According to PBEsol, ordered Ge0.3Si0.7 (space group Imm2, orthorhombic) has a volume of 20.8 Å³ per atom.
As measured, CdO (Fm-3m) has a volume of 12.95 Å³/atom (diffraction). At the PBE level, CdO (space group Fm-3m, cubic) shows a volume of 13.7 Å³ per atom.
As measured, Sr2Cu3O4Cl2 (I4/mmm) has a volume of 17.07 Å³/atom (diffraction). According to SevenNet-0 (machine-learned potential), Sr2Cu3O4Cl2 (space group I4/mmm, tetragonal) has a volume of 17.8 Å³ per atom.
According to PET-OMAD-S (machine-learned potential), SrHf5 (space group P2/m, monoclinic) (uniaxial strain ε = +1.5% along [010]) has a volume of 24.1 Å³ per atom.
According to PBEsol, Y4P2O3 (space group P-6m2, hexagonal) has a volume of 17.8 Å³ per atom.
According to SevenNet-l3i5 (machine-learned potential), ordered InSb0.25As0.75 (space group Cmmm, orthorhombic) has a volume of 25.1 Å³ per atom.
According to PBE, ordered Sn0.5Ge0.5 (space group C2/m, monoclinic) ((010) in-plane biaxial strain of +3%) has a volume of 24.2 Å³ per atom.
At the PET-MAD-S 1.6 (machine-learned potential) level, RhCu (space group Cmmm, orthorhombic) (under an applied pressure of 6 GPa) shows a volume of 12.6 Å³ per atom.
At the PBEsol+D3(BJ) level, SrAgSF (space group P4/nmm) (-1.2% uniaxial strain along [001]) shows a volume of 17.4 Å³ per atom.
According to PBE, DyNi2GeSi (space group P4/nmm, tetragonal) has a volume of 15.4 Å³ per atom.
Measurements on Gd3GaO6 (Cmc21) find a volume of 13.90 Å³/atom (293 K, diffraction). According to PBE+U, Gd3GaO6 (space group Cmc21, orthorhombic) has a volume of 14.3 Å³ per atom.
At the PBE level, Li3SrAlTe4 (space group P-43m, cubic) ((001) in-plane biaxial strain of +2%) shows a volume of 32.5 Å³ per atom.
At the PBE level, ZrSi2N4 (space group Pm, monoclinic) shows a volume of 12.4 Å³ per atom.
At the PBE level, Li2TaNbO6 (space group C2) shows a volume of 12.5 Å³ per atom.
According to PBEsol, BeZnO2 (space group I-42d, tetragonal) has a volume of 9.0 Å³ per atom.
At the MACE-MPA-0 (machine-learned potential) level, YScTa2Ga4As4 (space group C222, orthorhombic) (uniaxial strain ε = -1% along [100]) shows a volume of 17.0 Å³ per atom.